Calculated properties

Task: estimate the r²SCAN result for tetragonal BaIrAgIn$_2$ [I4mm].
Answer: volume 25 Å³/atom

Q: What does HSE06@PBE give for monoclinic Ge$_4$SSe$_2$Te [Pm] (+2% biaxial strain in the (001) plane)?
A: The theoretical minimum direct energy gap is 1.284 eV.

Task: estimate the GGA-PBEsol result for copper (Cu).
Answer: C$_{44}$ 92.08 GPa, Hill-averaged Poisson ratio 0.341, isotropic aggregate V$_P$ 5.121 km/s, polycrystalline transverse sound velocity 2.514 km/s and θ$_D$^el 374.1 K
In the lab, Cu (Fm-3m) shows a C44 of 75 GPa (from elastic measurements), a Poisson's ratio of 0.33 (polycrystal, cast), a longitudinal speed of sound of 5.01 km/s (approximate), a transverse speed of sound of 2.27 km/s (298 K) and a Debye temperature of 345 K (0 K, from elastic constants).

Q: What does LDA give for B2 PdAl [Pm-3m]?
A: The volume is 14 Å³/atom.

Q: What does PBE+U give for monoclinic Mn$_3$InGaO$_6$ [Cm]?
A: The a-axis length is 5.878 Å, the unit-cell edge length b is 3.432 Å, the unit-cell edge length c is 14.44 Å and the cell angle beta (conventional cell) is 97.40 °.

Q: What does GGA-PBEsol give for LuAuSn [F-43m]?
A: The a-axis length is 6.558 Å, the ρ$_{calc}$ is 11.56 g cm⁻³ and the mean nearest-neighbour distance is 2.840 Å.
Experiment gives LuAuSn (F-43m) a = 6.565 Å (X-ray diffraction).

Q: What does GGA-PBEsol give for orthorhombic Fe$_2$OF$_3$ [Cmcm] (remark: not the ground state; doubtful: it includes the strain energy of another functional's geometry)?
A: The ΔE (vs. Amm2 phase) is 1.47 meV/atom.

Q: What does GGA-PBEsol give for ZrOS [P-4m2]?
A: The a-axis length is 3.709 Å, the unit-cell edge length c is 8.256 Å, the ρ$_{calc}$ is 4.072 g cm⁻³ and the mean nearest-neighbour distance is 2.200 Å.
In experiments on ZrOS (cubic, P213), the density is 4.87 g/cm³.

Task: estimate the GGA-PBEsol result for trigonal ZrTi$_2$N$_3$ [P$\bar{3}$m1].
Answer: volume 10 Å³/atom

Q: What does GGA-PBEsol give for monoclinic ordered Ta$_{0.5}$Nb$_{0.5}$Bi [Pc]?
A: The volume is 22 Å³/atom.

Task: estimate the MACE-MPA-0 (machine-learned potential) result for tetragonal MnCuCd$_2$ [P4/mmm].
Answer: Hill shear modulus 31.39 GPa, aggregate Young's modulus Y (VRH) 83.36 GPa, C$_{11}$ 105.7 GPa, C$_{12}$ 56.56 GPa, C$_{13}$ 76.08 GPa and C$_{33}$ 102.4 GPa

Task: estimate the WC result for monoclinic Ni$_3$Ag$_3$Sn$_2$ [Pm] (+3.6% biaxial strain in the (001) plane).
Answer: volume 16 Å³/atom

Q: What does GGA-PBEsol give for orthorhombic K$_2$BiNbO$_6$ [Pmm2]?
A: The E$_{form}$ is -1.9 eV/atom.

Q: What does GGA-PBE give for a two-dimensional structure of BiSbS$_3$?
A: The electron affinity is 5.2 eV.

Q: What does GGA-PBE give for 21R-silicon carbide (+3.6% biaxial strain in the (0001) plane)?
A: The CBM effective mass is 0.40 m_e.
Experiment gives unstrained SiC (phase not stated) an electron mass of 0.6 m_e.

Q: What does GGA-PBEsol give for Co2PtNi9 [P4/mmm]?
A: The theoretical band-gap energy is 0.0 eV.

Q: What does LDA give for orthorhombic Al$_4$P$_2$AsSb [Pmm2] (+2% uniaxial strain along [010])?
A: The strain energy is 2.989 meV/atom and the uniaxial tensile stress (negative in compression) is 2.114 GPa.

Q: What does GGA-PBEsol give for a two-dimensional structure of Ga$_2$Sb$_2$S$_3$Te$_2$Se (remark: doubtful)?
A: The valence band maximum below the vacuum level is 4.7 eV.

Task: estimate the GGA-PBEsol result for orthorhombic CoNi$_3$Si$_8$ [Cmmm] (+1% biaxial strain in the (001) plane, other dimensions held).
Answer: mean nearest-neighbour distance 2.318 Å, min. Ni–1NN distance 2.331 Å and first-shell Ni bond distance (max.) 2.358 Å

Task: estimate the GGA-PBEsol result for a two-dimensional structure of HSnPO$_3$ (+1.5% uniaxial strain in its plane, at right angles to a shortest lattice vector).
Answer: m$_h$* (harmonic average over directions) 1.412 m_e, strain energy -0.140 meV/atom and σ$_{2D}$ (uniaxial, tensile positive) 0.131 N/m

Q: What does MACE-MPA-0 (machine-learned potential) give for rhombohedral Na$_2$TaNbO$_6$ [R$\bar{3}$]?
A: The volume is 12 Å³/atom.

Task: estimate the EAM (force field) result for AuAg [P-6m2].
Answer: Hill shear modulus 34.70 GPa, aggregate Young's modulus Y (VRH) 95.99 GPa, E − E(CuPt-type) 0.270 meV/atom, Hill-averaged Poisson ratio 0.383, isotropic aggregate V$_P$ 3.491 km/s and polycrystalline transverse sound velocity 1.520 km/s

Task: estimate the MACE-MPA-0 (machine-learned potential) result for orthorhombic Zn$_3$SeTe$_2$ [Imm2].
Answer: Hill shear modulus 22.16 GPa, aggregate Young's modulus Y (VRH) 57.64 GPa, Hill-averaged Poisson ratio 0.300, isotropic aggregate V$_P$ 3.825 km/s, polycrystalline transverse sound velocity 2.043 km/s and θ$_D$^el 224.7 K

Task: estimate the LDA result for Ga4PNSb2 [I-4].
Answer: CBM effective mass 0.05 m_e

Q: What does LDA give for tetragonal vanadium monoxide (VO) [I$\bar{4}$m2]?
A: The ρ$_{calc}$ is 5.601 g cm⁻³, the mean nearest-neighbour distance is 1.922 Å, the a-axis length is 2.687 Å, the unit-cell edge length c is 5.496 Å and the average nearest-neighbor distance at the 4-coordinate V site is 1.922 Å.
In the lab, VO (Fm-3m) shows a density of 5.55 g/cm³ (298 K).

Task: estimate the GGA-PBE result for NiPt3Si4 [Pm] (+2% biaxial strain in the (100) plane).
Answer: volume 15 Å³/atom

Task: estimate the GGA-PBE result for zincblende zinc sulphide.
Answer: volume 20 Å³/atom
Experiment gives it a volume of 19.78 Å³/atom (diffraction).

Q: What does r²SCAN give for KCO2 [C2/m]?
A: The volume is 15 Å³/atom.
Measurements on KCO2 (Pbam) find a volume of 14.35 Å³/atom (diffraction).

Task: estimate the GGA-PBE result for rhombohedral In$_4$GaN$_3$As$_2$ [R3m] (at 20 GPa).
Answer: ρ$_{calc}$ 7.521 g cm⁻³, mean nearest-neighbour distance 2.186 Å, min. In–1NN distance 2.059 Å, first-shell In bond distance (max.) 2.858 Å and volume strain ε$_V$ -19.91 %

Q: What does GGA-PBE give for CoNi4Si10 [I4/mmm] (+2% biaxial strain in the (001) plane)?
A: The a-axis length is 3.912 Å, the unit-cell edge length c is 26.31 Å, the ρ$_{calc}$ is 4.740 g cm⁻³, the mean nearest-neighbour distance is 2.345 Å, the min. Si–1NN distance is 2.340 Å and the first-shell Si bond distance (max.) is 2.766 Å.

Task: estimate the GGA-PBEsol result for cubic Mo$_4$GaSe$_8$ (remark: doubtful).
Answer: average DOS within approximately ±0.4 eV of the Fermi level 0.378 states/eV per atom and spin polarisation in the vicinity of the Fermi level -20.09 %

Q: What does MACE-MPA-0 (machine-learned potential) give for tetragonal ordered Si$_{0.5}$Ge$_{0.5}$ [I$\bar{4}$m2] (+3% uniaxial strain along [110]) (remark: without LO-TO splitting)?
A: The top zone-centre optical mode is 410 cm⁻¹.
Measurements on Si0.5Ge0.5 (diamond-type random alloy, Fd-3m) find a highest zone-centre phonon of 490 cm⁻¹ (film, 300 K, Raman scattering).